Calculated properties

formula & symmetry & system & method & remark & result & experiment \\
\hline
Al5As4In2P3 & R3m, #160 & - & DFT-PBEsol & without LO-TO splitting & maximum zone-center phonon frequency (no LO-TO splitting) 441 cm-1 & - \\
GaNSr & P4/nmm, #129 & - & DFT (r2SCAN) & - & minimum optical phonon frequency ω_min at the Γ point (imaginary modes negative) 56.00 cm-1 & - \\
CoIn4IrSr2 & Amm2, #38 & - & r2SCAN+rVV10 & - & density of states N(E) averaged over approximately EF ± 0.4 eV 0.678 states/eV per atom; ΔE_mix vs. Cmcm SrIrIn2 and Cmcm SrCoIn2 5.237 meV/atom & - \\
Al2Ta2Ti & P4/mbm, #127 & - & MACE-MPA-0 (machine-learned potential) & - & single-crystal elastic constant C44 138.3 GPa; isotropic Poisson ratio (VRH) 0.298; polycrystalline longitudinal sound velocity 5.833 km s⁻¹; transverse sound velocity vt of the polycrystalline aggregate 3.130 km s⁻¹; Debye temperature from elastic constants 405.5 K & - \\
AlS (aluminum monosulfide) & P63/mmc, #194 & - & DFT (LDA) & - & minimum optical phonon frequency ω_min at the Γ point (imaginary modes negative) 26.56 cm-1 & - \\
In2NV6 & Fm-3m, #225 & - & hybrid DFT (HSE06) & - & enthalpy of formation -0.27 eV atom⁻¹ & - \\
AlAs2Ga & Pmm2, #25 & on the lattice of GaAlP2 & DD-r2SCANH & - & computed Eg (direct) 2.004 eV & - \\
CMoN2Nb3 & Imm2, #44 & - & r2SCAN+SOC & - & atomic volume 11.8 Å^3/atom & - \\
LuO8ScV2 & I-4, #82 & - & DFT-PBEsol & without LO-TO splitting & maximum zone-center phonon frequency (no LO-TO splitting) 824 cm-1 & - \\
YZrSb2 & R-3m & - & hybrid DFT (HSE06) & - & atomic volume 26.7 Å^3/atom & - \\
HgPb7Te8 & Pmmm, #47 & - & DFT-PBEsol & - & minimum optical phonon frequency ω_min at the Γ point (imaginary modes negative) -31.44 cm-1 & - \\
NbTa3 & P4/mmm, #123 & on the lattice of NbMo3 & r2SCAN+rVV10 & - & density of states N(E) averaged over approximately EF ± 0.2 eV 1.146 states/eV per atom; Fermi velocity averaged over the Fermi surface 6.073 10⁵ m/s & - \\
CaLa2ZrO6 & R3 & - & DFT (r2SCAN) & - & minimum optical phonon frequency ω_min at the Γ point (imaginary modes negative) 113.4 cm-1; mean high-frequency relative permittivity 4.197; static refractive index n(0) averaged over directions 2.049; optical anisotropy Δn (ne − no) -0.063 & - \\
B2AsP & Pmc21 & - & DFT (LDA) & doubtful: it includes the strain energy of another functional's geometry & ΔE_mix vs. P63mc BP and P63mc BAs 9.201 meV/atom & - \\
Mg3Au2In & P4/mmm & - & DFT-PBEsol & - & ρλ along the c-axis 10.39 10⁻¹⁶ Ω m² & - \\
Si5C3Ge2 & I-4m2 & - & hybrid DFT (HSE06) & - & density of states N(E) averaged over approximately EF ± 0.2 eV 0.129 states/eV per atom & - \\
Al2O6W & P-31m, #162 & - & DD-r2SCANH & - & computed VBM–CBM gap 4.47 eV & - \\
AlCuHfNi & F-43m, #216 & - & DFT (r2SCAN) & without LO-TO splitting & maximum zone-center phonon frequency (no LO-TO splitting) 277 cm-1 & - \\
AlInMg5 & P4/mmm, #123 & - & r2SCAN+D3(BJ) & - & enthalpy of formation 0.04 eV atom⁻¹ & - \\
CdCsCuTe2 & Cmme, #67 & - & TPSS & doubtful & me* 0.45 m₀ & - \\
ILaNa2O6 & R-3, #148 & -1% biaxial strain in the (11-20) plane & DFT (r2SCAN) & - & static dielectric constant κ 14.4 & - \\
SnTi2Zn2 & Cmmm, #65 & - & DFT-PBEsol & - & density of states N(E) averaged over approximately EF ± 0.2 eV 0.715 states/eV per atom; GH 65.61 GPa; aggregate Young's modulus Y (VRH) 166.1 GPa; unscreened plasma energy averaged over polarisation directions 2.747 eV; direction-averaged resistivity scaling figure of merit (ρ0λ) 17.86 10⁻¹⁶ Ω m²; isotropic Poisson ratio (VRH) 0.266 & - \\
Al2In2N3Sb & Pm, #6 & +1.5% biaxial strain in the (100) plane & DFT-PBEsol & - & atomic volume 16.8 Å^3/atom & - \\
Br2Cl2MgRb2 & I4/mmm, #139 & - & HISS & - & atomic volume 30.8 Å^3/atom & - \\
Sr2K2NiO2Te2 & I4/mmm & - & DFT-PBEsol & not the ground state & minimum optical phonon frequency ω_min at the Γ point (imaginary modes negative) -49.34 cm-1 & - \\
MgYInCu & F-43m & - & LAK & - & atomic volume 22.1 Å^3/atom & - \\
HfN4Ti2Zr & Pmmm, #47 & - & DFT-PBEsol & - & density of states N(E) averaged over approximately EF ± 0.2 eV 0.398 states/eV per atom; GH 178.4 GPa; aggregate Young's modulus Y (VRH) 441.5 GPa; isotropic Poisson ratio (VRH) 0.237; polycrystalline longitudinal sound velocity 7.918 km s⁻¹; transverse sound velocity vt of the polycrystalline aggregate 4.646 km s⁻¹ & - \\
zinc-blende gallium(III) nitride & F-43m, #216 & at 12 GPa & DFT-PBEsol & - & atomic volume 10.7 Å^3/atom & GaN (P63mc) at ambient pressure: volume 11.52 Å³/atom (diffraction) \\
MoP (molybdenum phosphide) & Pnma, #62 & - & DFT (LDA) & - & density of states N(E) averaged over approximately EF ± 0.2 eV 0.501 states/eV per atom; energy relative to the WC-type phase 91.87 meV/atom & - \\
AlPdPt2 & Fmmm, #69 & - & HSE03 & - & computed VBM–CBM gap 0.00 eV & - \\
SSe2Te2Zn5 & R3m, #160 & - & DFT (r2SCAN) & doubtful & c-axis component of the lattice thermal conductivity tensor at 300 K 6.651 W/m-K & - \\
AsP3Si2Zn2 & C2, #5 & - & DFT-PBEsol & doubtful & static dielectric constant κ 12.9 & - \\